DFT results

## ZnAlNOF6 [Pnma]
r²SCAN+rVV10 results
volume: 11.6 Å³ per atom

## Cs2Cd2Te3 [I4/m]
hybrid DFT (HSE06) results
computed band gap: 2.11 eV

## V2BrClF4 [P2/m]
Boltzmann equation in r²SCAN+U+rVV10 results
remark: without scattering by spins
lattice thermal conductivity in its worst direction at 300 K by the Boltzmann equation in r2SCAN+U: 2.18 W/(m K)
ratio of the lattice thermal conductivity in r2SCAN+U with dispersion forces at 300 K in the best direction to that in the worst: 2.2
mean lattice thermal conductivity at 300 K by the Boltzmann equation in r2SCAN+U: 3.16 W/(m K)

## Ir2PtSi4 [Pnma]
a learned potential, on a structure that the potential relaxed and DFT didn't results
volume by a learned potential, on a structure that it relaxed and DFT didn't: 14.47 Å³ per atom
formation energy by a learned potential, on a structure that it relaxed and DFT didn't: -0.572 eV per atom
energy above rivals by a learned potential, on a structure that it relaxed and DFT didn't: 73 meV per atom

## Pt2SiS6 [P-31m], temperature: 300
r²SCAN+rVV10 results
lattice thermal conductivity along c at 300 K by the Boltzmann equation in r2SCAN: 3.11 W/(m K)

## Y4Sb3Te5 [P-42m]
the Boltzmann equation for a metal (on r²SCAN's electron-phonon coupling, with PBEsol's spin-orbit correction) results
mean free path of electrons at 300 K in r2SCAN, with any correction for spin-orbit coupling: 14.0 nm
phonon-limited resistivity at 300 K in r2SCAN, with any correction for spin-orbit coupling: 23.42 μΩ cm
resistivity at 300 K of a square wire 8 nm wide in r2SCAN, with any correction for spin-orbit coupling: 23.0 μΩ cm
Drude lifetime of the electrons at 300 K in r2SCAN, with any correction for spin-orbit coupling: 12.1 fs
ratio of the highest to the lowest resistivity by direction: 40.94
phonon-limited resistivity at 300 K along the best direction: 15.80 μΩ cm

## Zr3SiO8 [I-42m]
DFT (r2SCAN) results
formation energy: -3.54 eV per atom

## KNb(BO3)2 [R-3], (0001) surface plane
DFT (r2SCAN) results
surface energy: 0.34 J/m²

## LiAlSiS4 [Pc]
hybrid DFT (HSE06) results
computed band gap: 4.52 eV

## CuGaTeSe [Cc], (010) surface
r²SCAN+rVV10 results
surface energy: 0.51 J/m²

## Hf3Zr4SiO16 [P-42m]
MPB, on r²SCAN with the gap of HSE06 results
shortest wavelength at which a waveguide's dispersion is anomalous: 506 nm

## V2O4F [C2/m]
r²SCAN+U+rVV10 results
computed least direct gap: 0.75 eV

## FeAl [P4/mmm]
DFT (r2SCAN) results
formation energy: -0.25 eV per atom
experiment: FeAl (Pm-3m): formation enthalpy -0.26 eV/atom (thermochemical measurement)

## InGa2N3 [Imm2]
r²SCAN+rVV10 results
magnetic moment: 0.00 μB per atom

## Ca3OsN3 [Cmcm]
DFT (r2SCAN) results
computed band gap: 0.00 eV

## Mn3HF5 [Cmmm]
r²SCAN+U results
formation energy: -2.44 eV per atom

## Pd2TeSe [P-6m2]
DFT (r2SCAN) results
volume: 20.1 Å³ per atom

## HgTe2 [Pa-3], (211) surface plane
r²SCAN+rVV10 results
remark: perhaps lowered by a distortion
surface energy: 0.25 J/m²

## Zn3InPTe3 [R3m]
DFT (r2SCAN) results
electronic permittivity by r2SCAN: 8.64

## Ir4BeSi2 [Pnma]
DFT (r2SCAN) results
density: 15.64 g/cm³
energy above competing phases: 60 meV/atom
cohesive energy: 6.57 eV/atom
states at Fermi level: 0.19 per eV per atom

## NdNi2Sb2 [I4/mmm]
DFT (r2SCAN) results
remark: 4f moments left out
magnetic moment: 0.00 μB per atom

## Be2PdO3 [P42/mmc], (100) surface plane
DFT (r2SCAN) results
surface energy: 1.32 J/m²

## BePtO3 [R-3c]
DFT (r2SCAN) results
shear modulus: 114 GPa
Young's modulus: 296 GPa

## KNa11Al4F24 [R3], (10-14) surface plane
DFT (r2SCAN) results
remark: perhaps lowered by a distortion
surface energy: 0.57 J/m²